DFT results

HfVS2Te2 [P2/m]; DFT-LDA; magnetic moment 0.19 μ_B/atom
Sc2Co2Si [Immm]; DFT-LDA (remark: doubtful: it includes the strain energy of another functional's geometry); ΔHf -0.63 eV per atom
monoclinic GeSi7Ti6Zr2 [Cm], neutral Zr antisite on the Ti site (Zr_Ti) (site 5 of 5), 32-atom cell, from the pure elements; DFT (PBEsol); defect formation energy -0.35 eV
In5GaP5As [P3m1]; PBEsol+D3(BJ); calculated ε(lowest unoccupied) − ε(highest occupied) 0.112 eV
monoclinic Al4As5In4N2P [Cm]; PET-MAD-S 1.6 (machine-learned potential); ΔHf -0.39 eV per atom
trigonal AsP [P3m1]; HSE06+D3(BJ); calculated Eg 0.00 eV; vs experiment: AsP (alloy, Cmce): band gap = 0.23 eV (FTIR absorption)
orthorhombic CLiNS [Pnma], Te dopant on a S site (Te_S), 1 in 16; DFT (PBEsol) (remark: doubtful: the cell isn't fully relaxed); substitution energy 1.48 eV
cubic InSnZn [F-43m]; HISS; density of electronic states g(E) within roughly 0.4 eV on either side of the Fermi level 0.369 states/eV per atom
4H(b)-Se2Ta, vanadium dopant on a Ta site (site 2 of 2), 25% V; r²SCAN+D3(BJ)+SOC (remark: doubtful); density of electronic states g(E) within roughly 0.4 eV on either side of the Fermi level 0.432 states/eV per atom; total spin magnetic moment of the cell 1.812 Bohr magnetons; largest local magnetic moment (spin contribution) 1.298 Bohr magnetons; largest orbital moment magnitude on any atom 0.012 Bohr magnetons
tetragonal Ir2TaTi5 [P-4m2]; optB86b-vdW; density of electronic states g(E) within roughly 0.4 eV on either side of the Fermi level 1.197 states/eV per atom
cubic AcHO(110) slab [F-43m], 6.2 Å film; hybrid DFT (HSE06); calculated min. direct gap 4.146 eV
monoclinic Se10Sn3V2 [C2/m], 2D slab, 1 layer; HSE06+D3(BJ); largest local magnetic moment (spin contribution) 1.446 Bohr magnetons
CoAuAgSn2 [P3m1], (11-20) surface, 6.5 Å film; hybrid DFT (HSE06); magnetic moment 0.37 μ_B/atom
Sr2PtCu3As4 [P-4m2], Pb substituting for As (site 2 of 3), 25% Pb; hybrid DFT (HSE06); density of electronic states g(E) within roughly 0.4 eV on either side of the Fermi level 0.279 states/eV per atom
LaAu9Zn3 [P-1], neutral Zn-on-Au antisite (12-fold site), 26-atom cell; DFT (r2SCAN); density of electronic states g(E) within roughly 0.4 eV on either side of the Fermi level 0.329 states/eV per atom
orthorhombic BeCsF3 [P212121]; HISS; calculated Eg 9.97 eV
monoclinic BeMg2S2Se [Cm]; PET-OMAD-S (machine-learned potential); Hill shear modulus 19.36 GPa; Young's modulus E in the Hill approximation 52.39 GPa; maximum phonon frequency at Γ (simulation cell) 577.2 cm^-1; νH 0.353; polycrystalline longitudinal sound velocity 5.627 km s⁻¹; polycrystalline transverse sound velocity 2.682 km s⁻¹
hexagonal InN2Y3 [P63/mmc], Gd dopant on an Y site (Gd_Y) (6-fold site), 1 in 18; HSE12; density of electronic states g(E) within roughly 0.4 eV on either side of the Fermi level 0.260 states/eV per atom; spin polarization P close to the Fermi level -0.10 %; total spin magnetic moment of the cell 7.432 Bohr magnetons; largest local magnetic moment (spin contribution) 7.020 Bohr magnetons
orthorhombic Al3As2GaSb2 [Amm2]; SCAN (remark: doubtful); conduction-band effective mass 0.09 mₑ
cubic CaF6Pb [Fm-3m], vanadium dopant on a Pb site, 1 in 4; hybrid DFT (HSE06) (remark: doubtful); calculated largest spacing between adjacent energy levels near the Fermi level 3.142 eV
tetragonal Ag2CuTaTe4 [P-42m]; MS1; ΔHf -0.26 eV per atom
Co3NiCu2 [P-6m2], (11-20) surface, 3.7 Å film; PET-OMat-S (machine-learned potential); specific surface energy 2.23 J m-2
BiTaTi2, (110)-oriented film, about 12 Å thick; DFT (r2SCAN); density of electronic states g(E) within roughly 0.2 eV on either side of the Fermi level 0.796 states/eV per atom
tetragonal Ag2PdY3 [P4/mmm]; optB88-vdW; density of electronic states g(E) within roughly 0.2 eV on either side of the Fermi level 0.739 states/eV per atom